DFT results

PBE gives ZrMo3Fe3Si6 [Cmm2, no. 35] (remark: not the ground state) an average volume per atom of 14.4 Å³ per atom. PBE gives orthorhombic perovskite barium titanium oxide ((010) biaxial strain, ε = -4.5%) a lattice parameter along the a axis of 3.803 Å, a lattice parameter b of 5.938 Å, a unit-cell parameter c of 5.596 Å, a volumetric mass density of 6.129 g/cc, an average nearest-neighbour interatomic distance of 2.040 Å and a shortest Ba–neighbor distance in the first coordination shell of 2.670 Å. Measurements on BaTiO3 (Amm2) find a = 3.99, b = 5.669, c = 5.682 Å (diffraction, on the paper's own axes). Measurements on unstrained BaTiO3 (phase not stated) find a density of 6.017 g/cm³ (annealed commercial powder, X-ray diffraction). PET-OMat-S (machine-learned potential) gives Pd2CoNiGe2 [P-6m2] an average volume per atom of 13.5 Å³ per atom. PET-MAD-S 1.6 (machine-learned potential) gives tetragonal hafnium dioxide (remark: without LO-TO splitting) a highest Γ-point phonon frequency of 686 cm⁻¹. Experimentally, HfO2 (P21/c) has a highest zone-centre phonon of 773 cm⁻¹ (Raman scattering). PW91 gives PbSi4Ge5 [I-4m2, no. 119] (remark: doubtful) an average DOS within approximately ±0.2 eV of the Fermi level of 0.059 states/eV per atom. PET-OMat-S (machine-learned potential) gives Nb4CrC2N3 [P-6m2, no. 187] an average volume per atom of 10.7 Å³ per atom. PBEsol predicts that TiNb [Cmmm, no. 65] ((010) in-plane biaxial strain of +3%, no out-of-plane cell relaxation) has an average DOS within approximately ±0.2 eV of the Fermi level of 1.868 states/eV per atom, an average Fermi velocity of 3.334 10⁵ m/s, a strain-induced change in total energy of 29.55 meV atom⁻¹ and an average in-plane normal stress (+ tensile, − compressive) of 8.609 GPa. PBE predicts that rocksalt barium monotelluride [Fm-3m, no. 225] (under uniaxial strain of +2.4% in the [001] direction, other dimensions fixed) has a lowest ω_opt(Γ) (< 0 if imaginary) of 71.10 cm⁻¹, a mean electronic dielectric constant ε∞ of 5.894 and a zero-frequency electronic refractive index (directional average) of 2.428. Experiment gives unstrained BaTe (Fm-3m) a refractive index of 2.52 (at 535 nm). Experiment gives unstrained BaTe (rock-salt, Fm-3m) an electronic permittivity of 5.66. SevenNet-0 (machine-learned potential) predicts that AlB5P6 [Amm2, no. 38] (remark: doubtful: it includes the strain energy of another functional's geometry) has a ΔHf of 0.17 eV/atom. MACE-MPA-0 (machine-learned potential) predicts that LuRu5 [P6/mmm, no. 191] has an average volume per atom of 16.6 Å³ per atom. PBE predicts that Nb2O2F3 [C2/c, no. 15] ((001) biaxial strain, ε = +1%) has an average volume per atom of 13.3 Å³ per atom. In the lab, unstrained Nb2O2F3 (C2/c) shows a volume of 12.79 Å³/atom (296 K, diffraction). PET-MAD-S 1.6+D3(BJ) (machine-learned potential) gives Y2ScInN4 [C2/m, no. 12] a lowest ω_opt(Γ) (< 0 if imaginary) of 118.2 cm⁻¹. PBEsol gives Co2Ni3Si10 [I4/mmm, no. 139] ((001) biaxial strain, ε = -3%) a lattice parameter along the a axis of 3.666 Å, a unit-cell parameter c of 27.68 Å, a volumetric mass density of 5.132 g/cc, an average nearest-neighbour interatomic distance of 2.274 Å, a shortest Co–neighbor distance in the first coordination shell of 2.252 Å and a largest Co–ligand distance in the first coordination shell of 2.305 Å. LDA gives BiVTe4 [P-6m2, no. 187] (remark: doubtful: it includes the strain energy of another functional's geometry) a ΔHf of -0.07 eV/atom. PBE+U gives CsVWO6 [Imma, no. 74] an average volume per atom of 15.0 Å³ per atom. PBEsol predicts that Co3NiCu3Zn [P-6m2] (at 2 GPa) has a lattice parameter along the a axis of 4.958 Å, a unit-cell parameter c of 4.126 Å, a volumetric mass density of 9.292 g/cc, an average nearest-neighbour interatomic distance of 2.456 Å, a shortest Cu–neighbor distance in the first coordination shell of 2.447 Å and a largest Cu–ligand distance in the first coordination shell of 2.521 Å.